DFT (PBE) run on rubidium tantalum niobium oxide (Rb3Ta2NbO9) [No. 164] (remark: doubtful) finished: directional harmonic mean hole mass ⟨1/mh*⟩⁻¹ = 1.484 m_e
PBE+D3(BJ) run on InGa3Se4 [P3m1], -1% biaxial strain in the (0001) plane finished: softest optical mode frequency at q = 0 (negative if unstable) = 20.33 cm-1
PBE0@PBE run on gallium monosulfide, 2D sheet, +3% uniaxial strain in its plane, at right angles to a shortest lattice vector finished: ionization potential = 7.08 eV
PET-MAD-S 1.6 (machine-learned potential) run on Sb3B5As8 [Pm] finished: incompressibility = 29 GPa
GW (G0W0 from PBEsol) run on MgZnO2 [R-3m], -4.5% biaxial strain in the (0001) plane finished: calculated smallest valence-to-conduction band gap at the same k-point = 5.306 eV [observed: MgZnO2 (alloy, P63mc): band gap = 4.5 eV (film)]
PET-OMAD-S (machine-learned potential) run on PtCuAl3 [P3m1] finished: elastic stiffness constant C44 = 59.05 GPa, νH = 0.278, longitudinal wave velocity of the polycrystalline aggregate = 5.249 km/s, S-wave velocity of the polycrystalline material = 2.909 km/s, θD from the mean sound velocity = 388.6 K
PET-OMat-S (machine-learned potential) run on scandium lutetium nitride (Sc3LuN) [No. 221], on the lattice of Sc3InN finished: softest optical mode frequency at q = 0 (negative if unstable) = 148.6 cm-1
HSE06@PBE run on K3CO3F [R-3c] finished: calculated energy gap = 5.66 eV
r2SCAN+D3(BJ) run on ordered TlGaS0.25Se1.75 [No. 156] finished: theoretical density = 6.419 g/cm3, average nearest-neighbor distance ⟨dNN⟩ = 2.566 angstrom, unit-cell edge length a = 3.900 angstrom, cell length c = 33.02 angstrom, avg. NN distance at the Tl site (4 neighbors) = 2.709 angstrom
DFT (PBE) run on titanium(IV) oxide [No. 137] finished: E_f = -2.93 eV atom⁻¹ [observed: TiO2 (phase not stated): formation enthalpy = -944.7 kJ/mol (298 K)]
DFT (PBE) run on Fe3Co intermetallic [No. 166], +1% uniaxial strain along [11-20] (remark: doubtful) finished: magnetic moment per atom = 1.41 μB/atom [observed: unstrained Fe0.75Co0.25 (alloy, Im-3m): saturation moment per atom = 2.45 μB (magnetization)]
MACE-MPA-0 (machine-learned potential) run on GeInSbSe4 [No. 119] finished: softest optical mode frequency at q = 0 (negative if unstable) = -84.82 cm-1
PBE+D3(BJ) run on zinc indium gallium oxide (Zn3InGaO6) [No. 160], +3% uniaxial strain along [0001], other dimensions held finished: directional harmonic mean hole mass ⟨1/mh*⟩⁻¹ = 0.837 m_e
DFT (PBE) run on ordered Sn0.25Si1.75GeC [No. 156] finished: DOS near EF (about ±0.4 eV) = 0.133 states/eV per atom
PBE+D3(BJ)+U run on MgCdZn2S4 [P3m1], +1.5% uniaxial strain along [11-20] finished: directional harmonic mean hole mass ⟨1/mh*⟩⁻¹ = 0.605 m_e, strain energy Es = 0.924 meV/atom, σ_uniaxial (tensile > 0) = 0.952 GPa
DFT (PBEsol) run on ordered Ba0.5Sr0.5RuO3 [No. 38] finished: volume per atom = 12.5 Å^3/atom